Compound & Space group & Functional & Remark & Result & measured \\
\hline
ferric vanadate & P-1 & r²SCANh & - & maximum magnetic moment on an individual atom 3.85 μ_B; μ_0M_s 0.00 T; energy change from FM to the most stable non-FM ordering -15 meV per magnetic atom & - \\
KCu6O8 & I4/mmm & DFT (r2SCAN) & - & maximum magnetic moment on an individual atom 0.38 μ_B; μ_0M_s 0.00 T; absolute DOS spin polarization at E_F 0.00 %; energy change from FM to the most stable non-FM ordering -9 meV per magnetic atom & - \\
AlTiO3 & P-1 & DFT (r2SCAN) & - & maximum magnetic moment on an individual atom 0.64 μ_B; μ_0M_s 0.00 T; energy change from FM to the most stable non-FM ordering -6 meV per magnetic atom & - \\
K2TiCl4 & C2/c & r²SCAN+U & the magnetic order is undecided & maximum magnetic moment on an individual atom 1.60 μ_B; μ_0M_s 0.00 T; energy change from FM to the most stable non-FM ordering 0.0 meV per magnetic atom & - \\
SrCaY2Co2Ru2Si4 & P4mm & DFT (r2SCAN) & the magnetic order is undecided & maximum magnetic moment on an individual atom 0.82 μ_B; μ_0M_s 0.00 T; absolute DOS spin polarization at E_F 0.00 %; energy change from FM to the most stable non-FM ordering 0.0 meV per magnetic atom & - \\
Ni3IrPt6B & Cmcm & DFT (r2SCAN) & - & maximum magnetic moment on an individual atom 1.03 μ_B; μ_0M_s 0.37 T; absolute DOS spin polarization at E_F 42 %; energy change from FM to the most stable non-FM ordering 10 meV per magnetic atom & - \\
Fe7Al & I4/mmm & DFT (r2SCAN) & - & maximum magnetic moment on an individual atom 2.70 μ_B; μ_0M_s 2.16 T; absolute DOS spin polarization at E_F 27 %; energy change from FM to the most stable non-FM ordering 89 meV per magnetic atom & - \\
CuMg32V7O40 & P4/m & r²SCAN+U & the magnetic order is undecided & maximum magnetic moment on an individual atom 2.21 μ_B; μ_0M_s 0.03 T; energy change from FM to the most stable non-FM ordering -35 meV per magnetic atom & - \\
Bi2IrO6 & P42/mnm & DFT (r2SCAN) & - & maximum magnetic moment on an individual atom 0.60 μ_B; μ_0M_s 0.00 T; absolute DOS spin polarization at E_F 0.00 %; energy change from FM to the most stable non-FM ordering -20 meV per magnetic atom & - \\
Mn8Pd15Ge8H & F-43m & DFT (r2SCAN) & - & maximum magnetic moment on an individual atom 4.06 μ_B; μ_0M_s 0.84 T; absolute DOS spin polarization at E_F 23 %; energy change from FM to the most stable non-FM ordering 14 meV per magnetic atom & - \\
K2Ba5S2 & P-3m1 & r²SCAN+rVV10 & - & maximum magnetic moment on an individual atom 0.05 μ_B; μ_0M_s 0.03 T; absolute DOS spin polarization at E_F 1 % & - \\
Sr3CuO2(O2)2 & P21/c & r²SCAN+U+rVV10 & - & maximum magnetic moment on an individual atom 0.57 μ_B; μ_0M_s 0.00 T; energy change from FM to the most stable non-FM ordering -153 meV per magnetic atom & - \\
NdMnGe & P4/nmm & DFT (r2SCAN) & 4f moments left out & maximum magnetic moment on an individual atom 3.90 μ_B; μ_0M_s 0.00 T; absolute DOS spin polarization at E_F 0.00 %; energy change from FM to the most stable non-FM ordering -171 meV per magnetic atom & ordered moment 3.17 μB (for Mn, 2 K, neutron powder diffraction) \\
Mg2Ir2Zn & Immm & DFT (r2SCAN) & the magnetic order is undecided & maximum magnetic moment on an individual atom 0.24 μ_B; μ_0M_s 0.00 T; absolute DOS spin polarization at E_F 0.00 %; energy change from FM to the most stable non-FM ordering -3 meV per magnetic atom & - \\
NaY11Zr3TcO24 & P1 & DFT (r2SCAN) & the magnetic order is undecided & maximum magnetic moment on an individual atom 1.68 μ_B; μ_0M_s 0.06 T & - \\
La5Ge3 & P63/mcm & r²SCAN+rVV10 & the magnetic order is undecided & maximum magnetic moment on an individual atom 0.15 μ_B; μ_0M_s 0.07 T; absolute DOS spin polarization at E_F 28 % & - \\